Computed values

DFT-PBEsol gives TaVN2 (P-6) (at 4.5 GPa) a computed E<sub>g</sub> of 0.00 eV.
SevenNet-0 (machine-learned potential) gives Ir<sub>2</sub>Si (P6<sub>3</sub>/mmc, #194) a formation enthalpy of -0.32 eV/atom.
PBE+U gives V<sub>4</sub>O<sub>3</sub>F<sub>9</sub> (C2, #5) a maximum local spin moment of 1.520 μB.
MACE-MPA-0 (machine-learned potential) gives VCoSi<sub>2</sub> (P2<sub>1</sub>, #4) (remark: without LO-TO splitting) a highest Γ-point phonon frequency of 433 cm-1.
vdW-DF-cx gives RhIr (P4/mmm, #123) (-2.25% biaxial strain in the (001) plane, other dimensions held) a wavenumber of the lowest-lying optical phonon at the Brillouin zone centre (negative if imaginary) of 183.9 cm-1.
DFT-PBE predicts that α-GaPO<sub>4</sub> (P3<sub>1</sub>21, #152) (-1.2% biaxial strain in the (0001) plane) has a computed lowest direct bandgap of 4.554 eV. When unstrained GaPO4 (P3121) is measured, the band gap is 7.1 eV.
DFT-PBE gives MgGeN<sub>2</sub> (P3m1, #156) (+0.8% uniaxial strain along [0001]) a strain-induced change in total energy of 0.498 meV atom⁻¹ and a uniaxial stress σ (positive in tension) of 1.923 GPa.
DFT-r2SCAN predicts that a freestanding sheet of GaIn<sub>3</sub>Se<sub>3</sub>S (-0.75% biaxial strain in its plane) has a computed E<sub>g</sub> of 2.13 eV.
DFT-PBEsol gives TiO<sub>2</sub> (P6<sub>3</sub>/mmc, #194) a mass per unit volume of 1.822 g/cm3, a mean NN distance of 1.808 Å, an a of 5.907 Å, a cell length c of 9.632 Å and a mean distance d<sub>avg</sub> of the 4 nearest atoms from the Ti site of 1.808 Å. In experiments on TiO2 (phase not stated), the density is 4.24 g/cm³ (ceramic, true density).
r²SCAN+rVV10 predicts that MgAl2HfO6 (R32) has an electron effective mass of 0.55 m0.
DFT (LDA) predicts that MgSbF5 (P21/c) (+1.6% biaxial strain in the (010) plane) has an electron effective mass of 0.87 m0.
DFT (LDA) gives MoVS<sub>4</sub> (P-6m2, #187) (on the lattice of TaMoS4) a total magnetic moment per atom of 0.09 μB/atom.
DFT-PBEsol predicts that NiPtCo<sub>2</sub>Si<sub>4</sub> (Pm, #6) has a V/N of 12.4 Å^3/atom.
DFT-PBE predicts that rocksalt BiY (Fm-3m, #225) (remark: without LO-TO splitting) has a highest Γ-point phonon frequency of 138 cm-1.
PET-MAD-S 1.6 (machine-learned potential) predicts that In<sub>3</sub>PAs<sub>2</sub> (Imm2, #44) has a Debye temperature derived from elastic moduli of 243.2 K.
DFT (LDA) predicts that InS (C2/m) (remark: without LO-TO splitting) has a highest Γ-point phonon frequency of 299 cm-1. As measured, InS (Pnnm) has a highest zone-centre phonon of 317.6 cm⁻¹ (single crystal, 300 K, Raman scattering).